Simulation summary

Crystal, Symmetry, System, Method, Remark, Result, experiment
Si(SeO4)2, C2/c, -, r2SCAN+rVV10, -, formation energy -1.08 eV/atom, -
Hg3TeSe2(010) slab, #9, -, r2SCAN+rVV10, -, ionization energy 5.30 eV, -
Hf4ZrC4(310) slab, #87, -, DFT (r2SCAN), -, surface energy γ 2.01 J m-2, -
Cd2ZnSe3, #36, -, hybrid DFT (HSE06), -, computed bandgap 1.82 eV, "Cd2ZnSe3 (alloy, P63mc): band gap = 1.99 eV (295 K, photoluminescence)"
Ni21Ga2B6, #225, -, "r2SCAN, with independent particles", -, 193 nm k value of the film 1.97; optical constant n of the film at a wavelength of 193 nm 1.49; thickness for OD 3 at 193 nm 55 nm, -
Hf3Si2, P4/mbm, (100) surface, r2SCAN+rVV10, -, surface energy γ 2.57 J m-2, -
La3Rh4P4, #71, -, "r2SCAN, for the best-conducting or the mean polarisation", above a zero of ε1 at 0.51 eV that is too damped to count, first plasmon energy E_p (best-conducting or mean polarisation) 15.57 eV, -
TaW4, #87, -, DFT (r2SCAN), -, formation energy -0.08 eV/atom, -